Simulation summary

formula; symmetry; case; method; remark; result; experimental value
InGaS2; R3m; sheet, 4 layers; HSE06@PBE; -; calculated minimum vertical band gap 1.671 eV; -
ordered ZnS0.6Se0.4; Cm, no. 8; bromine substitutional on sulfur (Br_S) (site 2 of 3), 1 in 9; r²SCAN; doubtful: it includes the strain energy of another functional's geometry; ΔE_sub 2.11 eV; -
epsilon-cobalt monosilicide (0 0 1) surface; -; 6.6 Å film; CHGNet 0.3.0 (machine-learned potential); -; surface energy γ 0.95 J m⁻²; -
In2AlPAs2 (0 1 0) surface; Cm, no. 8; 6.3 Å film; PBE0@PBE; -; EA 4.07 eV; -
HfSiC2; P3m1; -; HSE03; -; calculated band gap 1.68 eV; -
chalcopyrite copper gallium diselenide (1 1 0) surface; -; 4.0 Å film; rev-vdW-DF2; -; ionization potential (IP) 5.58 eV; -
ordered Hf0.5Zr0.5O2 (1 0 0) surface; Pmmn, no. 59; 3.6 Å film; HSE06@PBE; -; calculated band gap 5.53 eV; -
Ta2VC3; I4/mmm; (110) surface, 8.8 Å film; LDA; -; WF 4.00 eV; -
ScGa2AlN4; P-42m, no. 111; lead substitutional on gallium (Pb_Ga), 1 in 8; GGA-PBE; doubtful: it includes the strain energy of another functional's geometry; ΔE_sub 3.35 eV; -
rock salt zirconium nitride (0 0 1) surface; Fm-3m, no. 225; 6.8 Å film; r²SCAN; doubtful: the k-mesh, or the interpolation on it, may be too coarse; WF 2.13 eV; ZrN (Fm-3m): work function 3.9 eV
O3-type NaCrS2; R-3m; -; WC; -; maximum local spin moment 3.096 Bohr magnetons; ordered moment 3 μB (O3-type layered, rhombohedral, for Cr, quoted experimental value)
HfZr2N3; P-3m1, no. 164; sodium substitutional on hafnium (Na_Hf), 25% Na; GGA-PBE; -; near-Fermi-level density of states (DOS, window half-width ≈ 0.4 eV) 0.276 states/eV per atom; -
Zr3CN; R-3; (0001) surface, 21.1 Å film; LDA; -; calculated band gap 0.00 eV; -
Mg5ZnSi2O10; C2/m, no. 12; -; rigid-ion Morse (force field); -; "G_Hill 71.77 GPa; E_Hill 185.3 GPa; ω_max(Γ) of the simulation cell 972.2 cm⁻¹; Poisson's ratio (Voigt–Reuss–Hill average) 0.291; polycrystalline longitudinal elastic wave velocity vl 8.348 km/s; polycrystalline transverse sound velocity 4.535 km/s"; -
ordered Ga0.5Al0.5Sb (11-20) surface; R3m, no. 160; 4.4 Å film; HSE06@PBE; -; calculated minimum vertical band gap 1.921 eV; -
ilmenite lithium niobate (0001) surface; -; 14.2 Å film; GGA-PBE; -; calculated minimum vertical band gap 3.985 eV; bulk LiNbO3 (R3c): smallest direct gap 4.3 eV (single crystal, 298 K, direct transition)